Gd4PrCo6Hg11 [Cmmm] by PBE+U => average volume per atom 21.2 Å³/atom
Li2MnO2F [Cc, no. 9] by DFT (PBEsol) => average volume per atom 8.7 Å³/atom
ErCoAgB2 [I-4m2, no. 119] by DFT (PBEsol) => average volume per atom 12.1 Å³/atom
HfZrSn2Se8 [C2, no. 5], -3% (010) biaxial strain by DFT (PBEsol) => average volume per atom 29.3 Å³/atom
Ni2CuSn [Fm-3m] by r2SCAN meta-GGA => average volume per atom 12.9 Å³/atom [expt.: volume 13.05 Å³/atom (diffraction)]
rock-salt TaC, +0.75% (110) biaxial strain by DFT (PBEsol) => average volume per atom 11.0 Å³/atom [expt.: unstrained TaC (Fm-3m): volume 11.04 Å³/atom (diffraction)]
TiTa5Al2C4 [P3m1], -1.6% uniaxial strain along [11-20] by DFT-LDA => average volume per atom 12.7 Å³/atom
W2MoVS8 [Pmm2, no. 25], -3% (010) biaxial strain by PBE+D3(BJ) => average volume per atom 16.2 Å³/atom
wurtzite BeTe by MACE-MPA-0 (machine-learned potential) => average volume per atom 23.4 Å³/atom
SnGeSi2O8 [Imm2, no. 44], +1.5% [010] uniaxial strain by r2SCAN meta-GGA => average volume per atom 9.4 Å³/atom
La2MoO6 [I-42m, no. 121] by PET-OMAD-S (machine-learned potential) => average volume per atom 16.9 Å³/atom [expt.: volume 14.85 Å³/atom (diffraction)]
TiNbO4 [Cmmm] by DFT (PBE) => average volume per atom 11.3 Å³/atom